{"formula": "SrPd5Ge2", "sg": "Immm", "case": "+2.4% biaxial strain in the (001) plane", "xc": "DFT (PBEsol)", "volume [Å³ per atom]": 17.8}
{"formula": "Fe3Co2PtNi6", "sg": "Pm", "xc": "PET-OMat-S (machine-learned potential)", "volume [Å³ per atom]": 11.5}
{"formula": "C14H22CuN4", "sg": "P-1", "measured": "volume = 8.91 Å³/atom (173 K, diffraction)", "xc": "HSE06+D3(BJ)", "remark": "doubtful: the cell isn't fully relaxed", "volume [Å³ per atom]": 8.3}
{"formula": "ScFeO3", "sg": "R-3c", "xc": "DFT (PBEsol)", "remark": "doubtful", "volume [Å³ per atom]": 9.4}
{"formula": "SiPtGe", "sg": "Pnma", "xc": "DFT (PBEsol)", "volume [Å³ per atom]": 17.2}
{"formula": "LaInCdTeSe2", "sg": "Pm", "xc": "r2SCAN meta-GGA", "volume [Å³ per atom]": 34.1}
{"formula": "Ba2AgPd3Zn4", "sg": "C222", "xc": "r2SCAN meta-GGA", "volume [Å³ per atom]": 21.5}
{"formula": "In2Ga2BAs5", "sg": "Cm", "case": "-2% uniaxial strain along [100]", "xc": "DFT (PBEsol)", "volume [Å³ per atom]": 22.3}
{"formula": "PdAuSb2", "sg": "P-3m1", "case": "at 2 GPa", "xc": "mBEEF", "volume [Å³ per atom]": 21.1}
{"formula": "Pb2Cd2SnS5", "sg": "I4mm", "case": "-1% biaxial strain in the (110) plane", "xc": "HSE06 hybrid DFT", "volume [Å³ per atom]": 23.8}
{"formula": "CoPtNi2Si4", "sg": "Pm", "case": "+1% uniaxial strain along [100]", "xc": "GFN1-xTB (tight binding)", "remark": "doubtful: it relaxed to a cell whose proportions differ from the given one's by over 8%", "volume [Å³ per atom]": 14.0}
{"formula": "Ba3FeSn2O9", "sg": "P-3m1", "case": "at 5 GPa", "xc": "MS1", "volume [Å³ per atom]": 13.3}
{"formula": "DyCu2Si2", "sg": "I4/mmm", "xc": "DFT (PBEsol)", "volume [Å³ per atom]": 15.3}
{"formula": "C16H22Br6F2Sb2Sn", "sg": "P-1", "xc": "rVV10", "volume [Å³ per atom]": 14.0}
{"formula": "Ti3Te", "sg": "Pm-3n", "xc": "r2SCAN meta-GGA", "volume [Å³ per atom]": 17.4}
{"formula": "K2SBr3Cl3", "sg": "Fmm2", "xc": "HSE06 hybrid DFT", "volume [Å³ per atom]": 29.3}
{"formula": "Ru4CuAl5", "sg": "P4/mmm", "case": "-1.5% uniaxial strain along [100]", "xc": "r2SCAN meta-GGA", "volume [Å³ per atom]": 13.2}
{"formula": "Cs3AsS4", "sg": "I-43m", "xc": "DFT-LDA", "volume [Å³ per atom]": 32.8}
{"formula": "ordered In0.5Ga0.5P", "sg": "P3m1", "case": "+1.5% biaxial strain in the (0001) plane", "xc": "r2SCAN meta-GGA", "volume [Å³ per atom]": 23.5}
{"formula": "Ge7S5SeTe", "sg": "R3m", "xc": "DFT (PBEsol)", "remark": "doubtful: it relaxed to a cell whose proportions differ from the given one's by over 8%", "volume [Å³ per atom]": 20.6}
{"formula": "Mg2AgAlTe4", "sg": "I-42m", "xc": "vdW-DF3-opt2", "volume [Å³ per atom]": 32.2}
{"formula": "Mn2Li3Au3", "sg": "Pmmm", "xc": "r2SCAN meta-GGA", "remark": "not the ground state", "volume [Å³ per atom]": 15.9}
{"formula": "In2Ru", "sg": "P4/mmm", "xc": "DFT (PBEsol)", "volume [Å³ per atom]": 20.6}
{"formula": "LaYScAlO6", "sg": "R3", "xc": "PET-MAD-S 1.6+D3(BJ) (machine-learned potential)", "volume [Å³ per atom]": 12.3}
{"formula": "ordered Mg0.5Zn0.5S", "sg": "P3m1", "xc": "PET-MAD-S 1.6 (machine-learned potential)", "volume [Å³ per atom]": 21.2}
{"formula": "Sr3C", "sg": "Cmme", "case": "at 0.5 GPa", "xc": "optB88-vdW", "volume [Å³ per atom]": 35.5}
{"formula": "CoCuInSb", "sg": "P2/m", "xc": "r2SCAN meta-GGA", "volume [Å³ per atom]": 17.6}
{"formula": "B2 RhTi", "sg": "Pm-3m", "measured": "RhTi (P4/mmm): volume = 14.60 Å³/atom (diffraction)", "xc": "DFT-LDA", "volume [Å³ per atom]": 14.1}
{"formula": "ZnSnBi2", "sg": "Pmmn", "xc": "r2SCAN meta-GGA", "volume [Å³ per atom]": 27.5}
{"formula": "La4Ag3Au", "sg": "P4/mmm", "xc": "r2SCAN meta-GGA", "volume [Å³ per atom]": 27.5}
{"formula": "Ca5Pt2Sn", "sg": "I4/mcm", "xc": "HSE06 hybrid DFT", "volume [Å³ per atom]": 28.0}
{"formula": "Mg5Zr3", "sg": "I4/mmm", "xc": "HSE06 hybrid DFT", "volume [Å³ per atom]": 22.1}